Simulation summary

1. lanthanum sulfide chloride (LaSCl) [#129]: an estimate of Ce³⁺'s light (PBEsol ΔSCF and a learned potential's force constants) estimated Stokes shift of Ce³⁺ 0.13 eV, estimated width of each of Ce³⁺'s two emission bands at 300 K 147 meV
2. CoRuAlSi [#216]: r2SCAN meta-GGA volume 11.8 Å³/atom